[GGA-PBEsol] bcc molybdenum, O_i^0 center, supercell of 54 atoms: largest shift of a host atom = 0.301 Å
[HSE] rhombohedral CsH2K [R-3m], Ba_Cs center, on 1 of 7 sublattice sites (remark: doubtful: the k-mesh, or the interpolation on it, may be too coarse): net spin moment of the cell = 0.000 μB, largest spin moment on one atom = 0.000 μB
[GGA-PBE] face-centered cubic rhodium metal: density of states within about 0.4 eV of the Fermi level = 1.427 states/eV per atom, shear modulus (Hill average) = 156.2 GPa, Young's modulus (Hill average) = 391.1 GPa, elastic constant C11 = 422.0 GPa, elastic constant C12 = 183.1 GPa, elastic constant C44 = 187.0 GPa; vs experimental value: shear modulus 153 GPa, Young's modulus 380 GPa (fcc, 298 K, annealed), C11 413 GPa (single crystal), C12 193.5 GPa (single crystal, 300 K), C44 184 GPa (single crystal)
[r²SCAN] cubic gallium(III) phosphide(110) surface, film thickness 15.4 Å (remark: doubtful: it includes the strain energy of another functional's geometry): surface energy = 0.91 J/m2; vs experimental value: surface energy 1.5 J/m² (single crystal, (110) face, indentation bend fracture)
[HSE06@PBE] Cs2HgCl4 [P21]: calculated band gap = 4.32 eV
[LDA] InI [Cmcm], (001) surface, 11.7 Å film: ionization energy = 5.57 eV
[GGA-PBEsol] Li6Sb2Se5S [P1]: density = 3.885 g/cm³, mean distance to the nearest neighbour = 2.539 Å, lattice constant a = 7.303 Å, lattice constant b = 7.305 Å, lattice constant c = 7.794 Å, mean distance from S to its 5 nearest neighbours = 2.497 Å
[GGA-PBEsol] monoclinic GeSi7 [C2/m], Ge_Si^0 center (site 1 of 7), Ge-rich case, periodic cell with 32 atoms: formation energy = 0.06 eV